Simulation summary

formula  symmetry  system  experiment  theory  result
cubic AgCs2F6Sc  Fm-3m  -  -  r2SCAN+rVV10  theoretical density 5.01 g/cm³; formation energy with respect to competing phases -19 meV atom⁻¹; E_coh 4.66 eV per atom
tetragonal Bi2CaO6  P42/mnm  -  -  r2SCAN+rVV10  total magnetic moment per atom 0.00 μB per atom
NiGeTeO6  P42nm  -  -  HSE  formation energy per atom -1.33 eV per atom
orthorhombic NiO4S  Cmcm  -  volume = 10.68 Å³/atom (diffraction)  r2SCAN+U  volume 10.7 Å3/atom
SrZn2  Imma  -  -  r²SCAN  bulk modulus B0 40 GPa
Pt2AuAl  P4/mmm  -  -  r²SCAN  volume 15.3 Å3/atom
ZnMn(BO3)2  R-3  -  -  r2SCAN+rVV10  volume 8.6 Å3/atom
monoclinic O7Re2  P21/m  -  -  HSE  calculated bandgap 4.05 eV
tetragonal AgAlSe4Zn2  I-42m  -  -  HSE  volume 23.9 Å3/atom
orthorhombic Er3Ge3Rh2  Cmcm  (010) surface  -  RPBE  RPBE molecular adsorption energy of N2 -0.30 eV
orthorhombic Ag2Al4Ti3  Cmmm  -  -  r²SCAN  theoretical density 5.32 g/cm³; formation energy with respect to competing phases 51 meV atom⁻¹; E_coh 4.10 eV per atom; total DOS at the Fermi energy 0.41 per eV per atom
triclinic KNa3P8Pd4  P-1  -  -  r²SCAN  calculated bandgap 0.76 eV